{"compound": "TiRuO3", "space_group": "P21/m", "system": "(1 1 0) surface plane, 10.8-Å-thick slab", "method": "HSE06", "calculated Eg (direct) [eV]": 1.902}
{"compound": "Cd3ZnS3Te", "space_group": "R3m", "system": "(11-20) surface plane, 8.3-Å-thick slab", "method": "PBEsol", "calculated Eg (direct) [eV]": 1.694}
{"compound": "Zn2CdTe3", "space_group": "Cmc21", "system": "(1 0 0) surface plane, 19.7-Å-thick slab", "method": "HISS", "calculated Eg (direct) [eV]": 2.634}
{"compound": "Ba2CaS3", "space_group": "Immm", "system": "(1 0 0) surface plane, 8.6-Å-thick slab", "method": "HSE06", "calculated Eg (direct) [eV]": 3.120}
{"compound": "InHBr", "space_group": "C2/m", "system": "(1 1 0) surface plane, 12.7-Å-thick slab", "method": "sX-LDA", "remark": "doubtful: the cells may differ in a second way, such as a distortion that only some of them made, so their differences needn't come from the stated change", "calculated Eg (direct) [eV]": 2.670}
{"compound": "Al2S3", "space_group": "C2/m", "method": "HSE12", "calculated Eg (direct) [eV]": 3.059, "experiment": "Al2S3 (P61): band gap 4.1 eV"}
{"compound": "BaCuBi", "space_group": "I41md", "system": "(110) surface, 10.0 Å film", "method": "HISS", "calculated Eg (direct) [eV]": 0.933}
{"compound": "InSbSe3", "space_group": "Cmc21", "system": "sheet, 2L", "method": "HISS", "calculated Eg (direct) [eV]": 1.604, "directional harmonic mean hole mass ⟨1/mh*⟩⁻¹ [m_e]": 0.311, "experiment": "bulk InSbSe3 (Pnma): band gap 0.92 eV (optical measurement)"}
{"compound": "CsAu2F7", "space_group": "C2/c", "system": "(0 0 1) surface plane, 12.6-Å-thick slab", "method": "r2SCAN", "calculated Eg (direct) [eV]": 2.418}
{"compound": "2H-CdI2", "space_group": "P-3m1", "system": "sheet, 4L", "method": "r2SCAN", "calculated Eg (direct) [eV]": 2.964, "experiment": "CdI2 (P63mc): smallest direct gap 3.8 eV (at an unstated temperature, by optical reflectivity, on a single crystal)"}
{"compound": "W2Mo3S6Se4", "space_group": "Cm", "system": "sheet, 1 layer", "method": "HISS+SOC", "calculated Eg (direct) [eV]": 1.881}
{"compound": "Pb2CdS3", "space_group": "Immm", "method": "HSEsol", "calculated Eg (direct) [eV]": 1.700}
{"compound": "AlB3N2P2", "space_group": "Cm", "system": "sheet, number of layers: 1", "method": "HSE12", "calculated Eg (direct) [eV]": 3.566}
{"compound": "Li2TlCl3", "system": "(010) film, about 8 Å thick (on the ordered crystal's own axes), with Rb for the outermost Tl", "method": "HSE06", "calculated Eg (direct) [eV]": 5.316}
{"compound": "K3BAs2", "space_group": "C2/c", "system": "(110) surface, 12.6 Å film", "method": "LDA", "calculated Eg (direct) [eV]": 1.203}
{"compound": "Zn5S2SeTe2", "space_group": "Cm", "method": "HSE06", "calculated Eg (direct) [eV]": 1.948}